DFT results

We ran HSE06 hybrid DFT on the point defect Si_Ge (q = 0) (site 1 of 2) in ordered Ge0.5Si0.5C [P3m1] (32-atom supercell at -1% (0001) epitaxial strain) and found that its calculated width of the largest electronic gap close to EF is 2.600 eV and its calculated energy of the lowest unoccupied state relative to the highest occupied state is 2.600 eV.
We ran HSE06 hybrid DFT on zinc-blende aluminum monophosphide [F-43m] and found that its calculated width of the largest electronic gap close to EF is 2.350 eV and its calculated energy of the lowest unoccupied state relative to the highest occupied state is 2.350 eV. Experimentally, it has a band gap of 2.45 eV (300 K, indirect absorption edge).
We ran GGA-PBEsol on In2Al3SbAs4 [P1] and found that its calculated energy of the lowest unoccupied state relative to the highest occupied state is 0.040 eV.
When copper thiogallate [P4/mmm] is calculated with GGA-PBE, the near-Fermi-level density of states (DOS, window half-width ≈ 0.4 eV) is 0.367 states/eV per atom.
We ran GGA-PBEsol on La2BiO2 [I4/mmm] and found that its near-Fermi-level density of states (DOS, window half-width ≈ 0.4 eV) is 0.169 states/eV per atom.
When a (010)-oriented ordered Sb2Se1.5Te1.5 surface [C2/m] (film 8.3 angstroms in thickness) is calculated with WC, the E_vac − E_VBM is 4.74 eV.
When rock-salt TiN [Fm-3m] is calculated with GGA-PBEsol, the near-Fermi-level density of states (DOS, window half-width ≈ 0.4 eV) is 0.405 states/eV per atom.
We ran GGA-PBEsol on GeSn2SiO8 [P2/m] and found that its calculated density is 6.231 g/cc, its average nearest-neighbour interatomic distance is 1.882 Å, its a-axis length is 4.543 Å, its b-axis lattice constant is 3.006 Å, its lattice parameter c is 9.101 Å and its conventional unit-cell parameter β is 91.26 degrees.